Calculated properties

Task: estimate the LDA result for the (010) monoclinic ordered Bi2S1.5Te1.5 surface in Cm (t_film = 4.2 Å) (remark: doubtful: it includes the strain energy of another functional's geometry).
Answer: surface energy per unit area 0.5 J m-2

Q: What does PBE+D3(BJ) give for cubic lithium zinc phosphide in F-43m (remark: doubtful: it includes the strain energy of another functional's geometry)?
A: The enthalpy of formation is -0.6 eV/atom.

Q: What does r2SCAN+rVV10 give for rhombohedral chromium silicon tritelluride in R-3?
A: The maximum local spin moment is 3.137 μB.
As measured, it has an ordered moment of 2.8 μB (rhombohedral van der Waals layered, single crystal, for Cr, 2 K, isothermal magnetization).

Q: What does PBEsol give for the (100) orthorhombic In2GaAs3 surface in Imm2 (t_film = 4.2 Å)?
A: The surface energy per unit area is 0.5 J m-2.

Task: estimate the PW91 result for tetragonal V2FeCoPd6Ni6 in I-42m.
Answer: net magnetic moment μ 0.5 μ_B/atom

Task: estimate the r2SCAN result for P_{C} in hexagonal aluminium monoxycarbide in P-6m2 (substitution level 1/8).
Answer: unit-cell edge length a 3.566 Å, c-axis lattice parameter 4.120 Å, average of the 5 shortest interatomic distances from the doping site 2.325 Å and relative variation of the volume per atom 9.733 %

Task: estimate the rVV10 result for a free-standing 2D crystal of rhombohedral carbon in R-3m (2 monolayers).
Answer: work function Φ 4.3 eV
Experiment gives C (graphene, P63/mmc) a work function of 4.6 eV (monolayer).

Task: estimate the PBE result for a (001)-oriented film of burnt lime (thickness: approx. 14 Å).
Answer: ionization energy 4.0 eV

Q: What does PET-OMat-S (machine-learned potential) give for tetragonal CoPtPdNi in P4mm?
A: The enthalpy of formation is 0.0 eV/atom.

Q: What does PBE give for the (100) surface of Sr2TiSnO6 in I4/m (11.3 Å film)?
A: The computed bandgap is 2.7 eV.

Task: estimate the PBEsol result for V_{Al}^{0} (site 2 of 6) in orthorhombic Ti2CoAl3 in Pmm2 (pure-element reservoirs, 48-atom supercell).
Answer: formation enthalpy 2.2 eV

Task: estimate the PET-OMAD-S+D3(BJ) (machine-learned potential) result for monoclinic BaNCSCl in P2_1/m.
Answer: cell volume per atom 22 Å³/atom
Experiment gives it a volume of 23.32 Å³/atom (diffraction).

Q: What does PBEsol give for the (010) orthorhombic CoFe surface in Imma (t_film = 7.9 Å)?
A: The mean nearest-neighbor separation is 2.377 Å, the film thickness (nucleus to nucleus) is 5.970 Å and the minimum nearest-neighbour distance is 2.351 Å.

Task: estimate the PET-MAD-S 1.6 (machine-learned potential) result for the (010) surface of MgCd3O4 in Cm (5.3 Å film).
Answer: surface energy per unit area 1.1 J m-2

Q: What does SevenNet-0+D3(BJ) (machine-learned potential) give for monoclinic yttrium orthoniobate in P2/c?
A: The Voigt–Reuss–Hill shear modulus is 59.89 GPa, the Hill-averaged Young's modulus is 157.9 GPa, the Poisson's ratio ν_H in the Hill approximation is 0.318, the longitudinal wave speed c_L in a polycrystal is 6.403 km s⁻¹, the speed of sound (shear waves, polycrystal) is 3.305 km s⁻¹ and the Debye temperature from elastic constants is 475.9 K.

Q: What does SevenNet-0 (machine-learned potential) give for monoclinic Hf9Ta3In10 in C2/m?
A: The enthalpy of formation is -0.1 eV/atom.